BEEF-vdW run on Ti2CoMg (F-43m), lattice parameters set to Mn2CoMg values finished: DOS within ~0.2 eV of EF = 1.173 states/eV per atom, ⟨vF⟩ = 1.935 10⁵ m/s, spin polarization P close to the Fermi level = 72.72 %, largest single-site spin moment (m_max) = 0.780 Bohr magnetons
DFT-PBEsol run on Ir3Co4Rh (P4mm), under 4.5 GPa finished: magnetization M = 0.68 Bohr magnetons per atom
r²SCAN-L run on cubic antiperovskite Ca3GeO (Pm-3m), under 1 GPa finished: atomic volume = 20.4 Å^3/atom; vs experiment: Ca3GeO (Pm-3m) at ambient pressure: volume 21.14 Å³/atom (diffraction)
r²SCAN0 run on Sr3Ga3Ge2NbO14 (P321) finished: computed energy band gap = 6.34 eV
DFT-r2SCAN run on Ga4Al4P5As3 (Pmm2), at 4 GPa finished: computed smallest valence-to-conduction band gap at the same k-point = 1.772 eV
DFT-HSE06 run on La2Pd4GeSb3 (P-4m2) (remark: doubtful) finished: DOS within ~0.2 eV of EF = 0.308 states/eV per atom
SevenNet-0 (machine-learned potential) run on Cr2ZnC (R-3m) finished: second-order elastic constant C44 = 51.68 GPa, ν_VRH = 0.351, longitudinal acoustic velocity (polycrystalline average) = 5.881 km/s, transverse acoustic velocity vT in polycrystalline form = 2.816 km/s, θD from elastic constants = 414.4 K
DFT-r2SCAN run on AgAu3In (C2/c) finished: computed energy band gap = 0.00 eV
r²SCAN+D3(BJ) run on C17Fe5PtO16 (P-1) finished: computed smallest valence-to-conduction band gap at the same k-point = 1.845 eV
rev-vdW-DF2 run on AlSe, atomically thin sheet, biaxially strained in plane by +2% (remark: without LO-TO splitting) finished: ω_max(Γ) = 446 cm⁻¹
SevenNet-l3i5 (machine-learned potential) run on Ca3SeO6 (R-3) finished: ΔEf = -2.14 eV per atom
DFT-HSE06 run on ScIn3S6 (R32), R32 order with 38% unlike pairs finished: ΔEf = -0.98 eV per atom